Calculated properties

According to GGA-PBEsol, LaCo2B2 (I4/mmm) has an atomic volume of 12.8 Å³/atom.
At the PET-OMat-S (machine-learned potential) level, TaNbP4 (Cm) shows an atomic volume of 16.2 Å³/atom.
According to PET-OMat-S (machine-learned potential), InAlN<sub>2</sub> (P3m1, no. 156) has an atomic volume of 13.2 Å³/atom.
According to DFT-LDA, RuAl (ruthenium monoaluminide) (P2<sub>1</sub>3, no. 198) has an atomic volume of 13.4 Å³/atom. As measured, RuAl (Pm-3m) has a volume of 13.39 Å³/atom (diffraction).
According to GGA-PBEsol, TiAgAl<sub>2</sub> (P4/mmm, no. 123) has an atomic volume of 15.8 Å³/atom.
According to r²SCAN, NaLiSiH6 (F-43m) has an atomic volume of 9.4 Å³/atom.
At the GGA-PBEsol level, AlPO<sub>4</sub> (aluminum orthophosphate) (I-4, no. 82) shows an atomic volume of 15.8 Å³/atom. Experiment gives AlPO4 (P3121) a volume of 12.89 Å³/atom (diffraction).
At the DFT-LDA level, GeSb<sub>2</sub>Te<sub>4</sub> (GST-124) (R3m, no. 160) shows an atomic volume of 29.8 Å³/atom.
At the SevenNet-0 (machine-learned potential) level, ZnCdSn2O6 (R3) shows an atomic volume of 12.7 Å³/atom.
At the GGA-PBE level, CoNiAl<sub>2</sub> (Pmm2, no. 25) shows an atomic volume of 12.5 Å³/atom.
According to MACE-MPA-0 (machine-learned potential), HfTiO<sub>4</sub> (hafnium titanate) (I-4m2, no. 119) has an atomic volume of 13.0 Å³/atom.
At the MACE-MPA-0 (machine-learned potential) level, Co<sub>3</sub>NiSi<sub>2</sub> (Pm, no. 6) shows an atomic volume of 10.7 Å³/atom.
According to PET-OMat-S+D3(BJ) (machine-learned potential), In<sub>2</sub>SeS (Cm, no. 8) has an atomic volume of 27.7 Å³/atom.
According to GGA-PBEsol, L12 Fe3Pt (Pm-3m) has an atomic volume of 12.3 Å³/atom. When it is measured, the volume is 12.97 Å³/atom (diffraction).
According to GGA-PBEsol, In<sub>3</sub>PSb<sub>2</sub> (Imm2, no. 44) has an atomic volume of 31.0 Å³/atom.
At the SevenNet-l3i5 (machine-learned potential) level, BaSrZr<sub>2</sub>O<sub>6</sub> (Imm2, no. 44) shows an atomic volume of 14.9 Å³/atom.
According to Stillinger-Weber (force field), CdHgSSe (P3m1, no. 156) has an atomic volume of 26.4 Å³/atom.
At the GGA-PBEsol level, KAlF4 (P4/mbm) shows an atomic volume of 13.1 Å³/atom. In experiments on KAlF4 (P4/mbm), the volume is 13.06 Å³/atom (diffraction).
At the GGA-PBEsol level, orthorhombic platinum monosilicide shows an atomic volume of 14.9 Å³/atom. In the lab, PtSi (Pnma) shows a volume of 14.79 Å³/atom (diffraction).
According to LAK, AgRh (P4/mmm, no. 123) (remark: doubtful) has an atomic volume of 17.3 Å³/atom.
At the WC level, AlIn<sub>3</sub>P<sub>4</sub> (P-43m, no. 215) shows an atomic volume of 24.0 Å³/atom.
At the r²SCAN level, Ac<sub>4</sub>O<sub>4</sub>Br<sub>3</sub>Cl (I4mm, no. 107) shows an atomic volume of 23.0 Å³/atom.
According to GGA-PBEsol, Na<sub>2</sub>Ag<sub>4</sub>S<sub>3</sub> (C2/m, no. 12) has an atomic volume of 19.6 Å³/atom.
According to rigid-ion Morse (force field), GeO<sub>2</sub> (germanium oxide) (R32, no. 155) has an atomic volume of 20.3 Å³/atom. Measurements on GeO2 (P42/mnm) find a volume of 9.21 Å³/atom (diffraction).